Computed values

According to revPBE+D3(BJ), anti-CdCl2-type cesium monoxide (biaxially strained by -1.5% in the (0001) plane) has an electron effective mass of 0.36 electron masses. According to DFT-PBE, ZrCr6GaSn5 (space group P-6m2) has a formation energy of 0.06 eV per atom. According to DFT-PBEsol, ordered LiGa0.5Al0.5O2 (space group C2/m) has an elastic Debye temperature of 752.8 K. At the DFT-PBEsol level, La3Si2 (space group P4/mbm) (-2.4% biaxial strain in the (001) plane, other dimensions held) shows a density of states within about 0.2 eV of the Fermi level of 1.105 states/eV per atom. According to PET-OMat-S+D3(BJ) (machine-learned potential), t-tellurium (biaxially strained by -3% in the (0001) plane) (remark: without LO-TO splitting) has a highest zone-center phonon of 134 cm⁻¹. When unstrained Te (P3221) is measured, the highest zone-centre phonon is 142 cm⁻¹ (Raman). According to DFT (LDA), ZrTi2N3 (space group C2/c) has a volume of 10.0 Å³ per atom. At the DFT (LDA) level, TaNbN2 (space group Cm) (-1.2% uniaxial strain along [001]) shows a density of states within about 0.4 eV of the Fermi level of 0.131 states/eV per atom, an energy relative to the unstrained cell of 2.316 meV/atom and a uniaxial stress, positive in tension of -5.379 GPa. According to DFT-r2SCAN, CdZnO2 (space group P4/mmm) (remark: doubtful: it includes the strain energy of another functional's geometry) has a formation energy of -1.14 eV per atom.